Calculated properties

Within HSE06, on the structure from r2SCAN, CsBrClF (Cm) is found to have an electronic contribution to the relative permittivity at the HSE06 level of 2.73.
Within HSE06, on the structure from r2SCAN, Ba(ClO₂)₂ (C2) is found to have an electronic contribution to the relative permittivity at the HSE06 level of 2.70.
ScOCl (Pmmn) was studied in HSE06, on the structure from r2SCAN, where its electronic contribution to the relative permittivity at the HSE06 level equals 3.16.
Within HSE06, on the structure from r2SCAN, cryolite-type Na₃LuF₆ is found to have an electronic contribution to the relative permittivity at the HSE06 level of 1.90.
Within HSE06, on the structure from r2SCAN, gamma-TeO₂ is found to have an electronic contribution to the relative permittivity at the HSE06 level of 4.33. Measurements on TeO2 (alpha, tetragonal paratellurite, P41212) find an electronic permittivity of 5.38 (single crystal, along c, 300 K, FT-IR reflectance).
LiAgNb₂O₆ (Cc) was studied in HSE06, on the structure from r2SCAN+rVV10, where its electronic contribution to the relative permittivity at the HSE06 level equals 5.26.
Rb₂WO₄ (C2/m) was studied in HSE06, on the structure from r2SCAN, where its electronic contribution to the relative permittivity at the HSE06 level equals 2.49.
Within HSE06, on the structure from r2SCAN+rVV10, Rb₂PtS₂ (Immm) is found to have an electronic contribution to the relative permittivity at the HSE06 level of 4.76.
Within HSE06, on the structure from r2SCAN, WOBr₃ (Immm) is found to have an electronic contribution to the relative permittivity at the HSE06 level of 5.16.
Within HSE06, on the structure from r2SCAN+rVV10, CsZnPS4 (I-4) is found to have an electronic contribution to the relative permittivity at the HSE06 level of 3.73.
HgGaF₄ (P-1) was studied in HSE06, on the structure from r2SCAN, where its electronic contribution to the relative permittivity at the HSE06 level equals 2.61.
Within HSE06, on the structure from r2SCAN, PbC₄O₄ (P4/mmm) is found to have an electronic contribution to the relative permittivity at the HSE06 level of 4.01.
Within HSE06, on the structure from r2SCAN, Ca(SCN)₂ (Pm) is found to have an electronic contribution to the relative permittivity at the HSE06 level of 3.19.
Within HSE06, on the structure from r2SCAN, Zn₂In(BO₃)Br₂ (R3) is found to have an electronic contribution to the relative permittivity at the HSE06 level of 3.10.
Within HSE06, on the structure from r2SCAN, Na₂Zn(N₃)₄ (I-42m) is found to have an electronic contribution to the relative permittivity at the HSE06 level of 2.53.
Rb₃Lu(PO₄)₂ (P-3) was studied in HSE06, on the structure from r2SCAN, where its electronic contribution to the relative permittivity at the HSE06 level equals 2.60.
Within HSE06, on the structure from r2SCAN, CaGeTe₂ (R-3m) is found to have an electronic contribution to the relative permittivity at the HSE06 level of 11.38.
Within HSE06, on the structure from r2SCAN+rVV10, LiAu₃Te₂ (R-3m) is found to have an electronic contribution to the relative permittivity at the HSE06 level of 7.90.
Within HSE06, on the structure from r2SCAN, Na₂Zr(BO₃)₂ (R-3) is found to have an electronic contribution to the relative permittivity at the HSE06 level of 2.91.
Within HSE06, on the structure from r2SCAN, Sr₃O(O₂)₂ (C2/m) is found to have an electronic contribution to the relative permittivity at the HSE06 level of 3.10.
TiWB₂O₈ (I-4) was studied in HSE06, on the structure from r2SCAN, where its electronic contribution to the relative permittivity at the HSE06 level equals 5.98.
Within HSE06, on the structure from r2SCAN, NaTa(BO₃)₂ (R-3c) is found to have an electronic contribution to the relative permittivity at the HSE06 level of 3.09.
Within HSE06, on the structure from r2SCAN, BiTaOF₆ (P2₁) is found to have an electronic contribution to the relative permittivity at the HSE06 level of 2.70.
Within HSE06, on the structure from r2SCAN, Sc2CO (R-3m) is found to have an electronic contribution to the relative permittivity at the HSE06 level of 6.28.
Within HSE06, on the structure from r2SCAN, SiOS (I2₁2₁2₁) is found to have an electronic contribution to the relative permittivity at the HSE06 level of 3.31.
CaGa₂Cl₆ (R-3) was studied in HSE06, on the structure from r2SCAN+rVV10, where its electronic contribution to the relative permittivity at the HSE06 level equals 2.83.
Within HSE06, on the structure from r2SCAN+rVV10, Rb₃TaO₄ (Pnma) is found to have an electronic contribution to the relative permittivity at the HSE06 level of 2.54.
B1 LiCl was studied in HSE06, on the structure from r2SCAN+rVV10, where its electronic contribution to the relative permittivity at the HSE06 level equals 2.85. When it is measured, the electronic permittivity is 2.7 (table mostly at 300 K).
LuNbN2 (P63/mmc) was studied in HSE06, on the structure from r2SCAN, where its electronic contribution to the relative permittivity at the HSE06 level equals 16.04.
Within HSE06, on the structure from r2SCAN, BaPbCl4 (Pmc21) is found to have an electronic contribution to the relative permittivity at the HSE06 level of 3.64.
LiPaN₂ (R-3m) was studied in HSE06, on the structure from optB86b-vdW, where its electronic contribution to the relative permittivity at the HSE06 level equals 7.44.
Within HSE06, on the structure from r2SCAN+rVV10, Na₄Si₃B₃O₁₂Cl (P-43n) is found to have an electronic contribution to the relative permittivity at the HSE06 level of 2.31.